DFT results

1. ZnSnBi2 (space group R3m): DFT (PBE) density of states within about 0.2 eV of the Fermi level 0.178 states/eV per atom, mean Fermi velocity 5.658 10⁵ m/s
2. antifluorite Mg2Sn, [001]–[110] shear strain: +4.5%: optB88-vdW (remark: doubtful: differences from other cells or methods may come from unequal k-meshes, smearings or other settings; without LO-TO splitting) highest zone-center phonon 233 cm⁻¹; vs observed: unstrained Mg2Sn (antifluorite, Fm-3m): highest zone-centre phonon 221 cm⁻¹ (ceramic, 300 K, Raman spectroscopy)
3. NiSi (space group P63/mmc): DFT (LDA) formation energy 0.02 eV per atom; vs observed: NiSi (Pnma): formation enthalpy -86.3 kJ/mol
4. LiAlO2 (space group P3m1): HSE06@PBE calculated band gap 3.71 eV
5. ordered In0.5Al0.5Bi (space group R3m): PBE+D3 (remark: doubtful) density of states within about 0.2 eV of the Fermi level 0.051 states/eV per atom
6. Ti2CN (space group P4/mmm), under biaxial strain of +1.5% in the (100) plane, other dimensions fixed: DFT (PBE) density of states within about 0.2 eV of the Fermi level 0.333 states/eV per atom, mean Fermi velocity 5.746 10⁵ m/s, energy relative to the unstrained cell 8.465 meV/atom, mean in-plane stress, positive in tension 9.107 GPa
7. Zn3HgS2Se2 (space group Cm): GLLB-SC hole mass (harmonic mean over directions) 0.391 m_e
8. CoC2N2S2, sheet, uniaxial ΔL/L0 = +3% along the in-plane direction orthogonal to a shortest lattice vector: HSE03 largest spin moment on one atom 0.916 μB